{"compound": "Mn2Fe6O11", "space_group": "P1", "method": "r²SCAN+rVV10", "ΔHf [eV/atom]": -1.70}
{"compound": "SrB6", "space_group": "Pm-3m", "method": "PBE", "ΔHf [eV/atom]": -0.45, "experiment": "formation enthalpy = -50.4 kcal/mol (298 K)"}
{"compound": "MnTcI₂Br₄", "space_group": "No. 5", "method": "r²SCAN+U", "ΔHf [eV/atom]": -0.73}
{"compound": "ScUS₃", "space_group": "No. 63", "method": "PBE", "ΔHf [eV/atom]": -1.69}
{"compound": "Ba2MgBiSb", "space_group": "Cmc21", "method": "HSE06", "ΔHf [eV/atom]": -1.05}
{"compound": "CuBS2", "space_group": "I-42d", "method": "r²SCANh", "ΔHf [eV/atom]": -0.48}
{"compound": "MnCrTe₂I", "space_group": "No. 62", "method": "r²SCAN+rVV10", "ΔHf [eV/atom]": -0.50}
{"compound": "LaSi", "space_group": "No. 63", "method": "r2SCAN", "ΔHf [eV/atom]": -0.81, "experiment": "LaSi (Pnma): formation enthalpy = -130 kJ/mol (298 K)"}
{"compound": "FePd₁₀Al", "space_group": "No. 156", "method": "r2SCAN", "ΔHf [eV/atom]": -0.26}
{"compound": "ReCl₄", "space_group": "No. 221", "method": "r2SCAN", "ΔHf [eV/atom]": -0.14}
{"compound": "Ba3Mg2(CO3)4(C2O4)", "space_group": "P-1", "method": "r2SCAN", "ΔHf [eV/atom]": -2.22}
{"compound": "V₂PoO₇", "space_group": "No. 22", "method": "r2SCAN", "ΔHf [eV/atom]": -1.87}
{"compound": "FeNiPdPt", "space_group": "No. 47", "method": "r2SCAN", "ΔHf [eV/atom]": -0.21}
{"compound": "Na3SbS3", "space_group": "R3m", "method": "PBEsol", "ΔHf [eV/atom]": -0.84}
{"compound": "ZnC₂O₄", "space_group": "No. 12", "method": "r2SCAN", "ΔHf [eV/atom]": -1.24, "experiment": "ZnC2O4 (P21/c): formation enthalpy = -984.7 kJ/mol (powder)"}
{"compound": "AgFe₂GaTe₄", "space_group": "No. 121", "method": "r²SCAN+rVV10", "ΔHf [eV/atom]": -0.12}
{"compound": "NaMn2SbS", "space_group": "I41md", "method": "r²SCAN+rVV10", "ΔHf [eV/atom]": -0.70}
{"compound": "BaCuScSe₃", "space_group": "No. 63", "method": "HSE06", "ΔHf [eV/atom]": -1.72}
{"compound": "Pd₂BeAl", "space_group": "No. 123", "method": "r2SCAN", "ΔHf [eV/atom]": -0.70}
{"compound": "NaHF₂", "space_group": "No. 140", "method": "r2SCAN", "ΔHf [eV/atom]": -2.37, "experiment": "NaHF2 (R-3m): formation enthalpy = -920.5 kJ/mol (298.15 K, evaluated thermochemical table)"}
{"compound": "A-site-ordered perovskite YCu₃Co₄O₁₂", "method": "r²SCAN+U", "ΔHf [eV/atom]": -1.38}
{"compound": "ZnSi(OH)₆", "space_group": "No. 146", "method": "r²SCAN+rVV10", "ΔHf [eV/atom]": -1.55}
{"compound": "Hf₄Os₇As₆", "space_group": "No. 229", "method": "PBE", "ΔHf [eV/atom]": -0.33}
{"compound": "V₅O₃", "space_group": "No. 139", "method": "r2SCAN", "ΔHf [eV/atom]": -1.65}
{"compound": "BiGaO₃", "space_group": "No. 8", "method": "rev-vdW-DF2", "ΔHf [eV/atom]": -1.64}
{"compound": "KCuF₄", "space_group": "No. 63", "method": "HSE06", "ΔHf [eV/atom]": -2.04}
{"compound": "PdF3", "space_group": "R-3c", "method": "r2SCAN", "ΔHf [eV/atom]": -1.46, "experiment": "Pd2F6 (R-3): formation enthalpy = -967.4 kJ/mol (298.15 K, fluorine bomb calorimetry)"}
{"compound": "PbSe", "space_group": "No. 161", "method": "r²SCAN+rVV10", "ΔHf [eV/atom]": -0.55, "experiment": "PbSe (Fm-3m): formation enthalpy = -99.2 kJ/mol (give or take 0.031, by oxide-melt solution calorimetry)"}
{"compound": "LuNiB2", "space_group": "Pnma", "method": "PBE", "ΔHf [eV/atom]": -0.52}
{"compound": "Ba₄Cu₃ReO₁₂", "space_group": "No. 166", "method": "r2SCAN", "ΔHf [eV/atom]": -1.95}
{"compound": "BaSiB2O6", "space_group": "P21/c", "method": "r2SCAN", "ΔHf [eV/atom]": -2.96}
{"compound": "Na₂Ba₂V₃F₁₂", "space_group": "No. 146", "method": "r²SCAN+U", "ΔHf [eV/atom]": -3.31}